DFT results

Q: What does PBE+D3(BJ) give for ordered AlTe0.5Se0.25S0.25 (P31m, no. 157)?
A: The density is 3.716 g/cm³, the mean distance to the nearest neighbour is 2.500 Å, the lattice constant a is 6.673 Å and the lattice constant c is 16.48 Å.

Task: estimate the PBE+D3(BJ) result for ReMoS2Se2 (P-6m2, no. 187) (+1.6% biaxial strain in the (0001) plane).
Answer: volume 18.3 Å³/atom

Q: What does DFT (LDA) give for Zn2SnCdO4 (Imm2, no. 44)?
A: The theoretical band gap is 0.36 eV.

Q: What does DFT-PBE give for ordered Ba1.5Sr0.5OI2 (Cm, no. 8) (-3.6% uniaxial strain along [010])?
A: The longest distance from O to its first shell of neighbours is 2.540 Å and the mean transverse strain is 1.715 %.

Task: estimate the DFT (LDA) result for Al4As3Sb (R3m) (+3.6% biaxial strain in the (10-10) plane) (remark: doubtful: the gap is so narrow that the bands may be crossed or inverted).
Answer: theoretical smallest direct gap 0.080 eV

Task: estimate the DFT (LDA) result for Ni6TaGe3Si3 (P-6m2, no. 187) (remark: doubtful: the average over energy may be far from the value at the Fermi level itself, and can even change the other way).
Answer: density of states within about 0.4 eV of the Fermi level 0.531 states/eV per atom

Q: What does PBE+U give for ZnMn2Cs2O4 (C2/c, no. 15)?
A: The magnetic moment is 0.00 μB/atom.

Task: estimate the PBE+U result for AlMnCuF6 (P-31c, no. 163).
Answer: lattice constant a 5.267 Å and lattice constant c 9.082 Å

Task: estimate the LAK result for PbLi8O6 (R-3, no. 148) (at 2.5 GPa) (remark: doubtful).
Answer: hole mass (harmonic mean over directions) 1.646 m_e

Task: estimate the MACE-MPA-0 (machine-learned potential) result for TaHfN (Pm, no. 6) (Pm order with 50% unlike pairs).
Answer: volume 14.4 Å³/atom

Task: estimate the DFT-PBEsol result for ordered AgMnAs0.5Sb0.5 (P4mm, no. 99).
Answer: density of states within about 0.2 eV of the Fermi level 0.375 states/eV per atom, spin polarisation near the Fermi level 5.21 % and largest spin moment on one atom 3.623 μB

Task: estimate the DFT-PBEsol result for LiSbO2 (C2/c, no. 15).
Answer: formation energy -1.67 eV/atom

Task: estimate the DFT-PBE result for ordered Ba0.5Sr0.5Hf0.5Ti0.5O3 (F-43m, no. 216) (remark: doubtful: it includes the strain energy of another functional's geometry).
Answer: formation energy -3.17 eV/atom

Q: What does PET-MAD-S 1.6 (machine-learned potential) give for NbTaSi2 (P4/mmm) (remark: without LO-TO splitting)?
A: The highest zone-center phonon is 386 cm-1.

Q: What does PET-MAD-S 1.6 (machine-learned potential) give for SnNiZr half-Heusler (-1% biaxial strain in the (001) plane)?
A: The volume is 18.8 Å³/atom.
As measured, unstrained SnNiZr (F-43m) has a volume of 18.91 Å³/atom (diffraction).

Q: What does DFT-PBE give for InB2P2As (I-4m2, no. 119) (remark: doubtful: it includes the strain energy of another functional's geometry)?
A: The formation energy is 0.05 eV/atom.

Task: estimate the DFT-PBE result for a two-dimensional crystal of ordered W0.25Mo0.75O3 (remark: doubtful).
Answer: ionization potential 8.11 eV

Q: What does DFT-r2SCAN give for Al8Cu3Ir (C222, no. 21) (+1% biaxial strain in the (001) plane)?
A: The volume is 14.9 Å³/atom.

Task: estimate the optB88-vdW result for WLi2O4 (Fd-3m, no. 227) (+2.4% biaxial strain in the (001) plane, other dimensions held).
Answer: energy relative to the unstrained cell 5.528 meV/atom and mean in-plane stress, positive in tension 3.071 GPa

Task: estimate the Stillinger-Weber (force field) result for HgZnS2 (Cm) (-1.5% biaxial strain in the (010) plane).
Answer: energy relative to the unstrained cell 3.845 meV/atom and mean in-plane stress, positive in tension -1.829 GPa

Task: estimate the DFT-PBEsol result for NiFeZnO4 (Imma, no. 74).
Answer: magnetic moment 0.00 μB/atom

Task: estimate the DFT-PBE result for Nb2CN (Imma, no. 74) (+0.5% uniaxial strain along [100]).
Answer: volume 11.1 Å³/atom

Q: What does DFT-PBEsol give for corundum V2O3 (-3% biaxial strain in the (10-10) plane)?
A: The volume is 9.2 Å³/atom.
Experimentally, unstrained V2O3 (R-3c) has a volume of 9.88 Å³/atom (diffraction).

Q: What does HSE06@PBE give for ordered In0.5Ga0.5N (Pmc2_1, no. 26) (-1.5% uniaxial strain along [010])?
A: The theoretical smallest direct gap is 1.637 eV.
Experimentally, In0.5Ga0.5N (alloy, wurtzite, P63mc) has a band gap of 1.75 eV (film, 295 K, optical absorption).